Calculated properties

| Formula | Symmetry | Case | Method | Remark | Result | lab value |
|---|---|---|---|---|---|---|
| NiC4N6 | P42/mnm | - | r²SCAN+rVV10 | - | maximum site-projected spin moment 1.678 μB | NiC4N6 (Pnnm): ordered moment 2.21 μB (for Ni, neutron powder diffraction) |
| AlKSe₂ | C2/c | - | DFT (PBEsol) | - | cell volume per atom 29.3 Å3/atom | - |
| AlPt₄Sr₂Si₃ | P-4m2 | neutral Va_Pt center (site 3 of 3), 30-atom cell, chemical potentials of the pure elements | rev-vdW-DF2 | doubtful: it includes the strain energy of another functional's geometry | E_form 2.75 eV | - |
| AlScO₃ perovskite | - | Ru_Al center, 1 out of 8 | r2SCAN meta-GGA | - | calculated energy gap between occupied and unoccupied states 0.649 eV | - |
| Bi₂ScCa | R-3m | - | SevenNet-l3i5 (machine-learned potential) | - | cell volume per atom 31.0 Å3/atom | - |
| ZnSr₂Ba | P4mm | neutral Va_Zn center, simulation box of 32 atoms | HSE06 hybrid DFT | - | DOS near EF (about ±0.4 eV) 0.916 states/eV per atom | - |
| CoLaGe₂ | - | (001)-cut slab, approx. thickness 8 Å, Ni instead of the outermost Co | HSE06 hybrid DFT | - | calculated E_gap 0.00 eV | - |
| Ir₅Mo(110) surface | C2/m | 10.4 Å thin film | DFT (PBEsol) | - | work function φ 5.38 eV | - |
| Zn₂RuSi(10-10) surface | P6₃/mmc | 10.3 Å thin film | r2SCAN meta-GGA | - | average nearest-neighbor distance 2.409 Å; film thickness t from the outermost nuclear positions 9.048 Å; minimum distance between any two atoms 2.283 Å | - |
| Ta3Nb2C2N3 | P3m1 | neutral N vacancy (next to 6 Ta), 40-atom cell, from the pure elements | SevenNet-0 (machine-learned potential) | - | E_form 2.53 eV | - |
| Rb5AgAs2 | R-3m | (11-20) surface, 8.9 Å film | r2SCAN meta-GGA | - | surface energy γ 0.36 J/m^2 | - |
| TaYGe | I4/mmm | neutral Va_Ta center, 30-atom cell, chemical potentials of the pure elements | r2SCAN meta-GGA | - | E_form 2.09 eV | - |